Simulation summary

Pb2NbTiO6 (space group No. 123) / SevenNet-l3i5 (machine-learned potential) / volume: 13.2 Å3/atom
ordered MgS0.5Se0.5 (space group No. 46) / r²SCAN / volume: 24.3 Å3/atom
strontium cerate (space group No. 156), (0001) in-plane biaxial strain of -4.5% / r²SCAN / volume: 14.7 Å3/atom
4H-zinc sulfide, P63mc (form 2) before relaxation / r²SCAN / volume: 19.6 Å3/atom; vs measured: volume 19.81 Å³/atom (4-layer polytype, diffraction)
Ti2NbN3 (space group No. 139), (001) in-plane biaxial strain of +1.2% / PET-MAD-S 1.6 (machine-learned potential) / volume: 10.2 Å3/atom
MgZn5S3Se3 (space group No. 156) / r²SCAN / volume: 21.7 Å3/atom
V3B4 (space group No. 71), (001) in-plane biaxial strain of -0.8% / GGA-PBEsol / volume: 8.3 Å3/atom; vs measured: unstrained V3B4 (Immm): volume 8.52 Å³/atom (diffraction)
BaAu4S6 (space group R-3m) / GGA-PBE / volume: 33.9 Å3/atom
ordered Hf0.5Ti0.5O2 (space group No. 12) / MACE-MPA-0 (machine-learned potential) / volume: 13.1 Å3/atom
Na2HCl (space group R-3m), +1% biaxial strain in the (0001) plane / LDA / volume: 17.4 Å3/atom
HfV3Si8 (space group Amm2) / r²SCAN / volume: 13.8 Å3/atom
TaNbO5 (space group P2/m) / MACE-MPA-0 (machine-learned potential) / volume: 14.3 Å3/atom
MgCdZn4O6 (space group No. 156), under uniaxial strain of +1% in the [1-100] direction / GGA-PBEsol / volume: 12.6 Å3/atom
AlBP2 (space group No. 12), 8 GPa / rev-vdW-DF2 / volume: 13.6 Å3/atom
ordered GaP0.5As0.5 (space group No. 156) / GGA-PBE / volume: 22.6 Å3/atom
HfZrO4 (space group P-4m2), +1% biaxial strain in the (001) plane / GGA-PBEsol / volume: 11.1 Å3/atom
ordered Mg0.5Cd0.5SnO3 (space group No. 146), (0001) in-plane biaxial strain of -0.5% / SevenNet-0+D3(BJ) (machine-learned potential) / volume: 12.3 Å3/atom
BaCd (space group No. 221) / r²SCAN / volume: 37.8 Å3/atom
MoRu2Ni (space group No. 187) / PET-OMat-S (machine-learned potential) / volume: 13.7 Å3/atom
Au4AgIn2Sn (space group No. 25) / GGA-PBEsol / volume: 19.9 Å3/atom
In2Al2AsSb3 (space group Imm2), at 2 GPa / GGA-PBE / volume: 24.6 Å3/atom
SnGeSb4Se8 (space group Cm), +1.5% biaxial strain in the (010) plane / r²SCAN / volume: 30.2 Å3/atom
GdCuInO4 (space group No. 107) / GGA-PBEsol / volume: 12.0 Å3/atom
Hf2ZrNbO8 (space group No. 25) / SevenNet-0 (machine-learned potential) / volume: 11.3 Å3/atom
silica (space group No. 15), under uniaxial strain of -0.8% in the [001] direction / PET-MAD-S 1.6 (machine-learned potential) / volume: 14.3 Å3/atom; vs measured: unstrained SiO2 (C2/c): volume 17.22 Å³/atom (diffraction)
PtSb (space group No. 225) / LAK / volume: 21.9 Å3/atom; vs measured: PtSb (P63/mmc): volume 20.10 Å³/atom (diffraction)
HfNbNO3 (space group P21) / GGA-PBEsol / volume: 11.0 Å3/atom
ordered Ge0.5Sn0.5O2 (space group No. 115) / GGA-PBEsol / volume: 10.6 Å3/atom
CrNiSe2 (space group P-3m1) / MACE-MPA-0 (machine-learned potential) / volume: 16.9 Å3/atom
α-beryllium chloride (space group No. 72), (001) in-plane biaxial strain of +3.6% / LDA / volume: 21.6 Å3/atom; vs measured: unstrained BeCl2 (Ibam): volume 22.58 Å³/atom (diffraction)
B2NP (space group No. 35) / PBE+D3(BJ) / volume: 12.6 Å3/atom
Cu3SbSe4 (space group R3m), at 1.5 GPa / PBE+D3(BJ) / volume: 22.3 Å3/atom; vs measured: Cu3SbSe4 (I-42m) at ambient pressure: volume 22.59 Å³/atom (diffraction)